Calculated properties

compound & space group & case & functional & remark & result & measured \\
\hline
Ag2ZnGeTe3Se & Cm & - & HSE06 & - & hole Fermi surface complexity factor (HSE06) 1.0; smallest principal hole effective mass (HSE06) 0.14 m0; HSE06 hole effective mass along the heaviest direction 1.99 m0; smallest HSE06-calculated vertical energy distance from the hole band to the next band near the VB edge 0.18 eV; assured hole Fermi surface complexity factor (HSE06) 1.0; assured DOS mass m_d* for holes from HSE06 0.31 m0 & - \\
Mg1 Mo3 S4 & P-1 & - & DD-RSH-CAM with spin-orbit coupling & - & calculated excess of the smallest direct bandgap over the fundamental bandgap at the DD-RSH-CAM level 0.14 eV & - \\
Ga24 In7 Mn1 N32 & P-43m & - & r²SCANh & - & atomic volume 12 A^3/atom & - \\
B3 MgTe & - & - & HSE06 & - & calculated bandgap 3.3 eV & band gap 3.5 eV (quoted in the Experimental column of Table 1) \\
Ba8 O24 Ti7 Zr1 & I4mm & - & HSE06 & - & calculated bandgap 3.4 eV & - \\
Ni1 O8 W2 Zn1 & P2/c & - & r²SCAN+U & - & formation enthalpy -2.0 eV atom⁻¹ & - \\
O16 Sn1 Sr3 Ti6 & P1 & spin polarization neglected & HSE06 & - & atomic volume 13 A^3/atom & - \\
Mg1 Sn3 Sr3 & C2/m & - & r2SCAN & - & shear elastic modulus 26 GPa; E 64 GPa & - \\
Cd4 Hg1 S5 & P6₃mc & spin polarization neglected & r2SCAN & - & atomic volume 26 A^3/atom & - \\
La1 N5 Si3 & P2₁2₁2₁ & - & r2SCAN & - & formation enthalpy -1.5 eV atom⁻¹ & - \\
La5 S2 Te5 & C2/m & - & r²SCAN+rVV10 & - & magnetic moment per atom 0.0 μB/atom & - \\
Ga1 Na1 O2 & R-3m & - & HSE06 & - & calculated smallest direct band-gap energy E_g,dir 5.24 eV; calculated band gap in the presence of spin-orbit coupling 5.03 eV & - \\
Mg5ZnN4 & Pmmn & interstitial Be & the study of a defect (r²SCAN, against HSE06's band edges) & - & defect formation energy at mid-gap under the most favorable growth conditions 0.65 eV; formation energy of the interstitial with the Fermi level at midgap, referenced to the pure element -1.32 eV & - \\
Rh3CuAl2 & P4/mmm & - & r2SCAN & - & formation enthalpy -0.8 eV atom⁻¹ & - \\
SrCu2GeSe4 & Ama2 & (011) surface & r2SCAN & may be polar & surface energy σ 0.5 J/m^2 & - \\
Bi & Fm-3m & spin polarization neglected & r2SCAN & - & atomic volume 31 A^3/atom & Bi (R-3m): volume 34.99 Å³/atom (4 K, diffraction) \\
Br1 Ca1 S2 Sb1 & Pnma & - & r²SCAN+rVV10 & - & formation enthalpy -1.3 eV atom⁻¹ & - \\
Hg2 S1 Se2 Zn1 & Cmc2₁ & - & r²SCAN+rVV10 & - & atomic volume 25 A^3/atom & - \\
Ir1 O3 & R-3c & - & r2SCAN & - & B_0 131 GPa & - \\
MnCoAs & Pnma & - & r2SCAN & - & formation enthalpy -0.3 eV atom⁻¹ & - \\
Al1 O4 V1 & Cmcm & - & HSE06 & - & atomic volume 11 A^3/atom & - \\
Cu2 S1(102) surface & P4₃2₁2 & - & r2SCAN & - & surface energy σ 0.4 J/m^2 & - \\
Ba1 Ga2 Pt2 & P2₁/c & - & r2SCAN & - & B_0 79 GPa & - \\
Ba2 Pd1 Si1 & R3m & - & r²SCAN+rVV10 & - & shear elastic modulus 6 GPa; E 16 GPa & - \\
Li2 Se2 & P-1 & - & HSE06 & - & calculated smallest direct band-gap energy E_g,dir 1.85 eV; calculated band gap in the presence of spin-orbit coupling 1.60 eV; calculated density 3.39 g/cm^3; formation energy with respect to competing phases 47 meV atom⁻¹ & - \\
calcite-type GaBO₃ & R-3c & - & PBEsol & - & calculated bandgap 4.2 eV & - \\
Ca1 N2 Zn2 & P-3m1 & - & HSE06+D3 & - & calculated bandgap 2.1 eV & band gap 1.9 eV (crystalline Ca1 N2 Zn2, powder, 300 K, optical absorption) \\
Hf3 O12 Sc4 & P-1 & - & TASK & - & excess of the minimum direct energy gap over E_g (DFT, TASK functional) 0.07 eV & - \\
Al2 Hf1 O5 & Cmcm & Be at the Al position & the study of a defect (r²SCAN, against HSE06's band edges) & - & defect formation energy at mid-gap under the most favorable growth conditions 0.26 eV & - \\
Al5 Hf2 Ni3(001) surface & Cmc2₁ & spin polarization neglected & r2SCAN & - & surface energy σ 2.1 J/m^2 & - \\
AuAl31Bi16Sb16 & C2 & - & r²SCAN+rVV10 & - & formation enthalpy -0.1 eV atom⁻¹ & - \\
As31 Be8 Cd8 P1 Si16(01-1) surface & P1 & - & r2SCAN & may be polar & surface energy σ 0.9 J/m^2 & - \\